DFT results

Calculations on LiZn2ScO4 (Ama2) with r²SCAN yield a relative energy vs. I4̄2m ordering of 17.55 meV atom⁻¹.
With HSE, we obtain for SrMg2Bi2O8 (R-3) a D_calc of 6.178 g/cc, a mean distance to the closest neighbouring atom of 2.075 Å, a cell parameter a of 5.285 Å, a c-axis lattice parameter of 22.74 Å and a mean Bi-site bond distance (CN = 4) of 1.985 Å.
Calculations on YPt2B2C (I4/mmm) (-2% uniaxial strain along [001]) with GGA-PBEsol yield a cell volume per atom of 12.5 A^3/atom.
As measured, TaRuSi (Ima2) has a band gap of 0 eV (a metal, no gap). Calculations on TaRuSi (Pnma) with GGA-PBEsol yield a computed E_gap of 0.00 eV.
With HSE, we obtain for tetragonal Nb₈Au (No. 139) (-2% biaxial strain in the (001) plane) an electronic density of states near the Fermi level (within about 0.2 eV) of 0.707 states/eV per atom, a strain energy Es of 12.44 meV atom⁻¹ and a direction-averaged in-plane stress σip (positive for tension) of -5.667 GPa.
With HSE, we obtain for monoclinic Y₂C₃N₆ (No. 12) (+2% uniaxial strain along [010]) a cell parameter a of 14.19 Å, a unit-cell edge length b of 3.861 Å, a c-axis lattice parameter of 5.195 Å, a D_calc of 3.495 g/cc, a mean distance to the closest neighbouring atom of 1.421 Å and a shortest center-to-vertex distance in the Y coordination polyhedron of 2.331 Å.
With GGA-PBEsol, we obtain for tetragonal La₂Ag₄Al₃Si (No. 115) a formation energy of -0.37 eV atom⁻¹.
With PET-MAD-S 1.6 (machine-learned potential), we obtain for rock-salt ZnO (Fm-3m) (-0.5% uniaxial strain along [111]) a strain energy Es of 0.182 meV atom⁻¹ and a stress along the uniaxial loading direction (positive for tension) of -1.207 GPa.
Calculations on monoclinic Ba₂SnTe₃ (No. 15) with GGA-PBEsol (remark: doubtful) yield a me* of 0.52 m_e.
Calculations on Fe4Pt3Ni2 (C2/m) with GGA-PBEsol yield a cell volume per atom of 12.5 A^3/atom.
Calculations on orthorhombic ordered W₀.₅Mo₀.₅Se₂ (No. 38) with GFN1-xTB (tight binding) (remark: doubtful: it relaxed to a cell whose proportions differ from the given one's by over 8%) yield a cell volume per atom of 19.2 A^3/atom.
With r2SCAN+rVV10, we obtain for beta-plumbous oxide (No. 57) a median optical transition energy of 5.285 eV.